Calculated properties

According to r2SCAN meta-GGA, RuRh (P4/mmm) has a volume of 13.7 Å³/atom.

According to GGA-PBEsol, B1 LiCl ((110) biaxial strain, ε = -3%) has a volume of 15.5 Å³/atom. When unstrained LiCl (Fm-3m) is measured, the volume is 17.00 Å³/atom (diffraction).

According to vdW-DF2, Heusler ScPd2In has a volume of 19.5 Å³/atom.

According to MACE-MPA-0 (machine-learned potential), Ta2WRu (P4/mmm) has a volume of 16.5 Å³/atom.

At the r2SCAN meta-GGA level, fluorite-type SrCl2 (Fm-3m) shows a volume of 28.6 Å³/atom. As measured, it has a volume of 28.30 Å³/atom (diffraction).

According to PET-OMat-S (machine-learned potential), Cd2BeSeTe2 (I-4m2) has a volume of 29.3 Å³/atom.

According to GGA-PBEsol, hcp Ag (P63/mmc) (started as hcp) has a volume of 16.7 Å³/atom. When it is measured, the volume is 17.81 Å³/atom (diffraction).

At the MACE-MPA-0 (machine-learned potential) level, ordered Ge0.25Si0.75 (P-4m2) ((001) biaxial strain, ε = -1.6%) shows a volume of 20.7 Å³/atom.